Experimentally, unstrained SrF2 (Fm-3m) has a volume of 15.54 Å³/atom (diffraction). cubic SrF2 (biaxially strained by -2% in the (110) plane) was studied in PBE+D3(BJ)+SOC, where its volume equals 15.8 Å³/atom. Experiment gives unstrained CuCl (F-43m) a volume of 19.90 Å³/atom (diffraction). zincblende CuCl (biaxially strained by -1.5% in the (110) plane) was studied in CHGNet 0.3.0+D3(BJ) (machine-learned potential), where its volume equals 18.6 Å³/atom. NbVRb2O6 (Fm-3m, no. 225) was studied in DFT-LDA, where its hole mass (harmonic mean over directions) equals 1.356 m_e. ZnHgO2 (P3m1, no. 156) was studied in DFT (PBE), where its volume equals 14.9 Å³/atom. Within SevenNet-0 (machine-learned potential), RuLiN (P63mc, no. 186) (under biaxial strain of +2.4% in the (0001) plane, other dimensions fixed) is found to have an energy relative to the unstrained cell of 8.916 meV/atom and a mean in-plane stress, positive in tension of 4.661 GPa. rutile VO2 (P42/mnm, no. 136) was studied in r2SCAN meta-GGA, where its elastic constant C44 equals 131.7 GPa, its largest spin moment on one atom equals 0.889 μB and its Poisson's ratio (Hill average) equals 0.283. Within GLLB-SC, Hf2SrBaO6 (P4/mmm, no. 123) is found to have a theoretical smallest direct gap of 6.891 eV. Within DFT (PBE), Pd4Ba2PAs3 (P4mm, no. 99) (biaxially strained by +2% in the (110) plane) (remark: doubtful) is found to have an energy relative to the unstrained cell of 3.116 meV/atom. NbHfBa2O6 (P4/mmm, no. 123) was studied in DFT (PBEsol), where its lattice constant a equals 4.119 Å, its lattice constant c equals 8.255 Å, its density equals 7.611 g/cm³ and its mean distance to the nearest neighbour equals 2.218 Å. Experiment gives BAs (zinc blende, F-43m) a highest zone-centre phonon of 698 cm⁻¹ (single crystal, 294 K, Raman spectroscopy). Within DFT-LDA, BAs (P-6m2, no. 187) (remark: without LO-TO splitting) is found to have a highest zone-center phonon frequency of 853 cm-1. CsSrF3 (Pm-3m) was studied in HSE06@PBE, where its theoretical smallest direct gap equals 8.523 eV. Ta2N (P-3m1, no. 164) (ε_[0001] = -3.6%, uniaxial) was studied in r2SCAN meta-GGA, where its density of states within about 0.2 eV of the Fermi level equals 0.342 states/eV per atom and its mean Fermi velocity equals 6.982 10⁵ m/s. TiSi2O6 (C2) (-2.4% biaxial strain in the (001) plane) was studied in DFT (PBEsol), where its theoretical band gap equals 4.39 eV. HgCdS2 (P3m1, no. 156) (biaxially strained by +2.4% in the (10-10) plane) was studied in r2SCAN meta-GGA, where its energy relative to the unstrained cell equals 6.695 meV/atom and its mean in-plane stress, positive in tension equals 1.817 GPa. Sr3HfTi2O9 (P4/mmm) (at 5 GPa) was studied in DFT (PBEsol), where its change in volume equals -2.588 %. Within r2SCAN meta-GGA, ZrTi3Si2Ge2 (Pm) (at 16 GPa) is found to have a lattice constant a of 4.997 Å, a lattice constant b of 3.583 Å, a lattice constant c of 6.995 Å, a density of 6.165 g/cm³, a mean distance to the nearest neighbour of 2.473 Å and a shortest distance from Si to its first shell of neighbours of 2.334 Å. In experiments on YTaO4 (phase not stated), the optical gap is 5.0 eV (luminescence excitation spectrum). Within GW (G0W0@PBE), YTaO4 (P-4m2) is found to have a theoretical band gap of 3.65 eV. Within DFT (PBE), AlGa2N3 (Cc) (-1.5% uniaxial strain along [100], other dimensions held) is found to have a mean electron effective mass of 0.23 m_e. Si2CGe (I-42d) (-1% biaxial strain in the (001) plane) was studied in PBE0@PBE, where its theoretical band gap equals 1.82 eV. Within DFT-LDA, LiNbO2 (P63/mmc) (-3.6% uniaxial strain along [0001], other dimensions held) is found to have a mean electron effective mass of 1.51 m_e. Mg2LiNaF6 (Amm2, no. 38) (biaxially strained by +2% in the (100) plane) was studied in r2SCAN meta-GGA, where its longest distance from Li to its first shell of neighbours equals 1.976 Å. HgCdSTe (P3m1, no. 156) (biaxially strained by -2% in the (0001) plane) was studied in Stillinger-Weber (force field) (remark: without LO-TO splitting), where its highest zone-center phonon frequency equals 338 cm-1. Within r2SCAN meta-GGA, IrCoSi4 (R-3m) (at 2 GPa) is found to have a density of states within about 0.2 eV of the Fermi level of 0.292 states/eV per atom. zinc-blende AlP (F-43m) was studied in SevenNet-0 (machine-learned potential), where its shear modulus (Hill average) equals 30.68 GPa, its Young's modulus (Hill average) equals 82.26 GPa, its elastic constant C11 equals 114.2 GPa, its elastic constant C12 equals 71.95 GPa, its elastic constant C44 equals 39.36 GPa and its Poisson's ratio (Hill average) equals 0.341. AlYN2 (P3m1, no. 156) was studied in r2SCAN meta-GGA, where its hole mass (harmonic mean over directions) equals 1.953 m_e. Within DFT (PBEsol), NbHfSr2O6 (I4/m, no. 87) is found to have a formation energy of -3.21 eV/atom. Sn2S3Se (P3m1, no. 156) (4 GPa) was studied in PBE+D3(BJ), where its volume equals 21.2 Å³/atom. Ni3Co6V2Ti (R-3m, no. 166) was studied in DFT (PBE), where its lattice constant a equals 5.038 Å and its lattice constant c equals 18.39 Å. In the lab, unstrained Pd (Fm-3m) shows a volume of 14.71 Å³/atom (diffraction). fcc Pd (biaxially strained by -2% in the (001) plane) was studied in LAK, where its volume equals 16.2 Å³/atom. Ge5Si3 (R3m) (+1.5% uniaxial strain along [0001]) was studied in DFT (PBEsol), where its lattice constant a equals 3.930 Å, its lattice constant c equals 39.14 Å, its density equals 4.256 g/cm³, its mean distance to the nearest neighbour equals 2.411 Å, its shortest distance from Si to its first shell of neighbours equals 2.409 Å and its longest distance from Si to its first shell of neighbours equals 2.423 Å. As measured, CsBr (Pm-3m) has a band gap of 7.3 eV. Within HSE06 hybrid DFT, rock-salt CsBr (Fm-3m) is found to have a theoretical smallest direct gap of 5.403 eV. Ti2TaVS8 (Cmm2) was studied in DFT (PBEsol), where its lattice constant a equals 8.210 Å, its lattice constant b equals 8.270 Å, its lattice constant c equals 6.600 Å, its density equals 4.329 g/cm³, its mean distance to the nearest neighbour equals 2.331 Å and its shortest distance from V to its first shell of neighbours equals 2.284 Å.